compound, space group, case, experiment, method, remark, result
EuO, Fm-3m, -, "C11 192 GPa (single crystal, 78 K, ultrasonic velocities), C12 42 GPa (ultrasonic velocity)", PBE+D3, -, isotropic shear modulus 67.2 GPa; Young's modulus of a randomly oriented polycrystal 166 GPa; polycrystalline Poisson's ratio ν 0.234; c11 222 GPa; c12 45.0 GPa; c13 45.0 GPa
cubic perovskite lithium barium fluoride, -, -, -, DFT-PBEsol, -, formation enthalpy -3.5 eV/atom
BaTm₂ZnO₅, Pnma, -, -, revPBE+D3, -, formation enthalpy -2.9 eV/atom
defect chalcopyrite cadmium indium telluride, -, -, volume 34.10 Å³/atom (diffraction), optB88-vdW, -, volume 36 Å³/atom
Ba2B10O17, P-1, on the r2SCAN structure, -, B3LYP, it relaxed far from the starting structure, theoretical bandgap energy 8.0 eV
Cs₂CrO₄ (caesium chromate), Pnma, -, volume 20.71 Å³/atom (diffraction), LAK, -, volume 21 Å³/atom
B2 YAu, Pm3̄m, -, -, B3LYP, -, formation enthalpy -1.0 eV/atom
α-MnMoO4, C2/m, -, "a = 10.469, b = 9.516, c = 7.143 Å (single crystal, single-crystal X-ray diffraction, on the paper's own axes)", PBE+U, -, unit-cell parameter a 10.680 Å; b lattice parameter 9.712 Å; cell length c 7.256 Å; crystallographic angle β 105.63 deg
Ti₂Ga, P6₃/mmc, -, -, r²SCAN+rVV10, -, cohesive energy per atom 4.76 eV/atom
orthorhombic strontium hydride, -, -, -, optB88-vdW, -, theoretical bandgap energy 3.3 eV
Sb2O5, C2/c, -, -, B3LYP, -, theoretical Eg^dir 2.40 eV
zircon terbium vanadate, -, -, -, PBE0, 4f levels left out, theoretical bandgap energy 5.4 eV
cubic thallous iodide, -, -, a = 4.198 Å (CsCl type), r²SCAN0, -, unit-cell parameter a 4.243 Å
LaPO₄ (lanthanum orthophosphate), P2₁/c, -, band gap 8.7 eV, HSE06+D3, -, theoretical bandgap energy 7.6 eV
orthorhombic LuFeO₃, Pnma, -, "a = 5.215, b = 5.554, c = 7.564 Å (orthorhombic perovskite, Pbnm setting, powder XRD, on the paper's own axes)", RPBE, -, unit-cell parameter a 5.635 Å; b lattice parameter 7.748 Å; cell length c 5.268 Å
rock-salt lead(II) selenide, Fm3̄m, -, "volume 28.67 Å³/atom (298 K, diffraction)", SCAN, -, volume 29 Å³/atom
FeAl (iron monoaluminide), Pm3̄m, -, -, PBE0, in its own antiferromagnetic order, net magnetization 0.0 Bohr magnetons per atom
ZrS₃ (zirconium trisulfide), P2₁/m, -, -, DFT-PBEsol, -, highest Γ-point phonon frequency including LO-TO splitting 515 cm-1
Mn₃Sn, P6₃/mmc, -, "C13 18.1 GPa (hexagonal kagome, antiferromagnetic, single crystal, 300 K, resonant ultrasound spectroscopy)", RPBE, -, isotropic shear modulus 52.4 GPa; Young's modulus of a randomly oriented polycrystal 127 GPa; polycrystalline Poisson's ratio ν 0.217; c11 162 GPa; c12 51.9 GPa; c13 32.5 GPa
wolframite-type magnesium tungsten oxide, P2/c, -, formation enthalpy -345.2 kcal/mol (298 K), DFT-PBE, -, formation enthalpy -2.4 eV/atom
nickel orthoborate kotoite, -, -, -, HSEsol, "of the electrons alone, at long wavelengths", n 1.92; birefringence Δn 0.0573
BaZnF4, Cmc21, -, -, SCAN, -, c33 84.2 GPa; c44 20.6 GPa; c66 30.5 GPa
iridarsenite (iridium diarsenide), -, at the r2SCAN geometry, "optical gap 1.0 eV (arsenopyrite type, powder, 298 K, approximate value, diffuse reflectance)", B3LYP, -, theoretical bandgap energy 1.7 eV
Li₂Mo₂O₅(SeO₃)₂, Pmn2₁, -, -, PBE+U, -, theoretical bandgap energy 2.5 eV
ThSi₂ (thorium disilicide), P6/mmm, -, "a = 4.136, c = 4.126 Å (AlB2 type, high-temperature phase)", DFT-PBEsol, -, unit-cell parameter a 4.092 Å; cell length c 4.119 Å
BaLa2In2Se7, Pbam, -, -, vdW-DF2, -, volume 31 Å³/atom
BiCu₃S₃, P2₁2₁2₁, -, -, DFT-r2SCAN, -, highest Γ-point phonon frequency including LO-TO splitting 346 cm-1
Na₃VB₆O₁₃, P2₁2₁2₁, -, "volume 10.77 Å³/atom (273 K, diffraction)", BEEF-vdW, it relaxed far from the starting structure, volume 11 Å³/atom
chalcopyrite lithium indium telluride, I4̄2d, r2SCAN+rVV10 optimized structure, "band gap 1.5 eV (tetragonal, direct)", G₀W₀@HSE06, -, theoretical bandgap energy 2.9 eV
Ga₄SnS₇, Pc, -, -, B3LYP, -, formation enthalpy -0.8 eV/atom
CrOCl (chromium(III) oxychloride), Pmmn, -, a = 3.179 Å (on the paper's own axes), revPBE, it relaxed far from the starting structure, unit-cell parameter a 3.236 Å; b lattice parameter 3.914 Å; cell length c 10.108 Å
catangasite (Ca₃Ga₃TaSi₂O₁₄), -, -, -, revPBE, -, high-frequency relative permittivity 3.46